DFT results

hexagonal BiAcLi (P-6m2) by r²SCAN+rVV10 → V/N 30 Å3/atom
monoclinic AlZn3Sr3 (C2/m) by r2SCAN → V/N 28 Å3/atom
rhombohedral Ba3SeO6 (R-3) by HSEsol → V/N 15 Å3/atom
tetragonal Sn2GaLa5 (I4/mcm) by r2SCAN → V/N 33 Å3/atom
tetragonal Nb4TaSr2O9 (P4/mmm) by r²SCAN+rVV10 → V/N 13 Å3/atom
hexagonal Zn3Rh2Ba (P6/mmm) by r2SCAN → V/N 19 Å3/atom
tetragonal VSnO4 (I41md) by r²SCAN+U → V/N 11 Å3/atom
TaI4 (C2/m) by HSE06+D3 → V/N 34 Å3/atom
zinc-blende CaTe by r²SCAN+rVV10 → V/N 44 Å3/atom; vs lab value: CaTe (Fm-3m): volume 31.93 Å³/atom (diffraction)
trigonal CdMg2O3 (P-3m1) by r2SCAN → V/N 11 Å3/atom
cubic GaAgBa (P213) by r2SCAN → V/N 29 Å3/atom
Sc5Ga2Bi2 (Cmce) by PBEsol → V/N 22 Å3/atom
tetragonal Al4RhCaSi2 (P4/mmm) by r2SCAN → V/N 18 Å3/atom
La6WO12 (R-3) by r²SCAN+rVV10 → V/N 16 Å3/atom
monoclinic Ni8Co2Mn (C2/m) by r2SCAN → V/N 11 Å3/atom
Sc5Zr3N8 (R-3m) by r2SCAN → V/N 12 Å3/atom